Simulation summary

At the DFT (PBEsol) level, a film with its surfaces parallel to the (10-10) planes of NbP3Ta2 (~10 Å slab cut parallel to {11-20} of the hexagonal parent structure, with Zr occupying the outermost Ta sites) shows a workfunction of 3.59 eV. At the DFT (PBE) level, a film with its surfaces parallel to the (10-10) planes of PtTe (thickness of about 7 Å, with substitution of the outermost Te by Se) shows a workfunction of 5.26 eV. At the DFT (PBE) level, the (001) surface of orthorhombic PtSi [Pnma] (11.8 Å film) shows a workfunction of 4.71 eV. Experiment gives PtSi (Pnma) a work function of 5.4 eV (approximate mid-value of reported values). At the DFT (PBE) level, the (100) surface of Mn2SiGe [P21] (13.7 Å film) shows a workfunction of 4.26 eV. At the DFT (PBEsol) level, the (111) surface plane of copper (thickness t = 12.4 Å) shows a workfunction of 4.97 eV. As measured, it has a work function of 4.94 eV (single crystal, (111) face, clean surface). According to DFT-LDA, the (111) surface of L12 MnPt3 [Pm-3m] (4.4 Å film) has a workfunction of 5.56 eV. At the PBE+D3(BJ) level, a free-standing 2D crystal of S2Se2SnZr [Pm] (2 monolayers) (remark: doubtful) shows a workfunction of 5.86 eV. At the r2SCAN meta-GGA level, the (010) surface plane of Al2GaN4Y [C2/m] (thickness t = 4.6 Å) shows a workfunction of 4.28 eV. At the PW91 level, the (11-20) surface of Si5C [P3m1] (7.2 Å film) shows a workfunction of 4.91 eV. According to rev-vdW-DF2, a sheet of TaInPI [P3m1] (2 layers) (remark: doubtful) has a workfunction of 3.49 eV. According to DFT (PBE), the (110) surface plane of NbSi4Ti [F222] (thickness t = 6.2 Å) has a workfunction of 4.24 eV. At the DFT (PBE) level, the (11-20) surface of InAuPdSn [P3m1] (4.2 Å film) shows a workfunction of 4.26 eV. According to DFT-LDA, a neutral Bi-on-Te antisite (next to 2 Bi and 1 Sb) in a sheet of BiSbTe3 (20-atom cell) (remark: doubtful) has a workfunction of 5.05 eV. According to DFT (PBE), the (0001) surface plane of hexagonal-diamond germanium (16.8 Å thick hydrogen-passivated film) has a workfunction of 4.26 eV. At the r2SCAN meta-GGA level, a sheet of C [R-3m] (2 layers) (remark: doubtful) shows a workfunction of 4.32 eV. In the lab, C (graphene, P63/mmc) shows a work function of 4.34 eV (monolayer, film). According to DFT (PBEsol), the (10-10) surface plane of AlInN2 [R-3m] (thickness t = 5.4 Å) (remark: doubtful) has a workfunction of 4.29 eV.